compound, symmetry, case, functional, result, expt.
orthorhombic ZrP2 (zirconium diphosphide), Pnma, -, PBEsol, cell length a 6.425 Å; cell length b 3.478 Å; c-axis length 8.728 Å, "a = 6.493, b = 3.512, c = 8.743 Å (distorted PbCl2 type, orthorhombic, Pnma setting, powder XRD, on the paper's own axes)"
face-centered cubic titanium, -, -, PBEsol, cell length a 4.057 Å, "Ti (fcc, Fm-3m): a = 4.116 Å (film, nanostructure, nanocrystalline, ECR plasma sputtered on NaCl, X-ray and electron diffraction)"
NbSnS4, -, sheet, PBEsol, cell length a 3.490 Å; cell length b 6.408 Å; thickness t measured between outermost atomic centres 2.893 Å, -
orthorhombic N2OTi2, Cmc2_1, -, PBEsol, cell length a 10.03 Å; cell length b 5.981 Å; c-axis length 5.427 Å; ρ_calc 2.853 g cm⁻³; avg. NN distance rNN 1.843 Å; shortest interatomic distance 1.811 Å, -
rock-salt lithium fluoride, -, "Cl incorporated on the F sublattice, 1 in 27", r2SCAN, cell length a 4.049 Å; ⟨d⟩ from the doped site to its 6 NNs 2.218 Å; relative variation of the volume per atom 4.503 %, -
hexagonal BiTeCl (bismuth tellurium chloride), P6_3mc, -, PBE+D3(BJ), cell length a 4.244 Å; c-axis length 12.46 Å; ρ_calc 6.357 g cm⁻³; avg. NN distance rNN 2.990 Å; mean interlayer distance 6.229 Å, "a = 4.245, c = 12.399 Å (hexagonal layered low-pressure phase, single crystal, single-crystal XRD)"
tetragonal Al2Mo, P4/mmm, -, PBE, cell length a 4.567 Å; c-axis length 2.759 Å, -
gray arsenic, R-3m, -, r2SCAN+D3(BJ), cell length a 3.759 Å; c-axis length 10.56 Å; ρ_calc 5.778 g cm⁻³; avg. NN distance rNN 2.516 Å; average distance from As to its 3 nearest neighbors 2.516 Å, "a = 3.762, c = 10.542 Å (α-As (hR2-As type), 298 K), density 5.73 g/cm³ (grey, trigonal, 298 K)"
GaAl2N3, P3m1, "Si substituting for Al (site 2 of 2), 1 in 8", PBEsol, cell length a 3.113 Å; c-axis length 7.624 Å; ⟨d⟩ from the doped site to its 4 NNs 1.799 Å; relative variation of the volume per atom -1.024 %, -
sulvanite (Cu3S4V), -, -, PBE, cell length a 5.435 Å; ρ_calc 3.824 g cm⁻³; avg. NN distance rNN 2.252 Å; average distance from S to its 4 nearest neighbors 2.288 Å, "a = 5.38 Å (H2_4, diffraction), density 4 g/cm³ (sulvanite, specific gravity)"
D022 NbAl3, I4/mmm, "Ge substituting for Al (site 2 of 2), 1 in 27", PBEsol, cell length a 3.825 Å; c-axis length 8.545 Å; ⟨d⟩ from the doped site to its 12 NNs 2.823 Å; relative variation of the volume per atom -0.191 %, -
tetragonal GeHf2, I4/mcm, "Zr incorporated on the Hf sublattice, 6.25% Zr", r2SCAN, cell length a 6.602 Å; c-axis length 5.274 Å; ⟨d⟩ from the doped site to its 15 NNs 3.206 Å; relative variation of the volume per atom 0.325 %, -
gray antimony (Sb), -, "Ge on a lattice site, 6.25% Ge", PBE, cell length a 4.315 Å; c-axis length 11.59 Å; ⟨d⟩ from the doped site to its 3 NNs 2.807 Å; relative variation of the volume per atom -1.998 %, -
cubic CMg3Te, Pm-3m, "Bi incorporated on the Te sublattice, 1 in 8", PBEsol, cell length a 4.463 Å; ⟨d⟩ from the doped site to its 12 NNs 3.130 Å; relative variation of the volume per atom 0.191 %, -
rhombohedral CoFeSi4, R-3m, "Al incorporated on the Fe sublattice, 1 in 4", PBE, cell length a 3.839 Å; c-axis length 18.82 Å; ⟨d⟩ from the doped site to its 8 NNs 2.521 Å; relative variation of the volume per atom 3.318 %, -
ZrWC2, R-3m, -, PBEsol, cell length a 3.170 Å; c-axis length 15.57 Å, -